Computed values

When As3 Be4 Cs1 (P4/mmm) (+1.5% uniaxial strain parallel to [001]) is calculated with GGA-PBEsol, the electron band mass is 0.36 m_0.
We ran GGA-PBEsol on Al4 Sc1 Y1 (Pmma) and found that its density of states within about 0.4 eV of the Fermi energy is 0.560 states/eV per atom.
We ran rev-vdW-DF2 on In1 Ir1 Rh6 (P4/mmm) and found that its computed band gap is 0.00 eV.
When Cd1 N3 (P2₁/c) (P = 12 GPa) is calculated with HSE06+D3, the longest Cd–neighbour distance in the first coordination sphere is 2.891 Å and the (V − V_0)/V_0 is -19.96 %.
When Mg4PdZn2 (R-3m) is calculated with PET-OMat-S (machine-learned potential), the elastic stiffness coefficient c44 is 25.03 GPa, the VRH Poisson's ratio is 0.294, the aggregate compressional wave velocity V_P is 4.474 km s⁻¹, the isotropic aggregate V_S is 2.416 km s⁻¹ and the θ_D from elastic constants is 300.9 K.
When Au1 Pd3 Zn1 (C2/c) is calculated with HSE, the density of states within about 0.2 eV of the Fermi energy is 0.237 states/eV per atom.
We ran HSE on β-ZrSi (Cmcm) (+2.25% uniaxial strain along [100], other dimensions held) and found that its density of states within about 0.2 eV of the Fermi energy is 0.230 states/eV per atom, its average Fermi velocity is 5.271 10⁵ m/s, its energy relative to the unstrained structure is 6.363 meV per atom and its uniaxial stress σ (positive in tension) is 5.192 GPa.
We ran r²SCAN on Co21 Ni1 Pt2 (Immm) (P = 6 GPa) and found that its total magnetic moment per atom is 1.69 μB per atom.
When Cs3 O4 Rb1 Rh1 (Cm) (+3.6% shear, axes [010] and [100]) is calculated with mBEEF, the largest local magnetic moment (spin contribution) is 1.622 Bohr magnetons.
We ran HSE on 3R delafossite YCuO₂ (under biaxial strain of -1.2% in the (101̄0) plane) and found that its computed band gap is 3.88 eV. When unstrained YCuO2 (phase not stated) is measured, the optical gap is 3.5 eV.
We ran PET-OMat-S (machine-learned potential) on VNi (Pm-3m) and found that its cell volume per atom is 12.3 A^3/atom.
We ran r²SCAN-L on B2 TiRu (Pm3̄m) and found that its enthalpy of formation is -0.78 eV atom⁻¹. In experiments on it, the formation enthalpy is -154 kJ/mol (by calorimetry).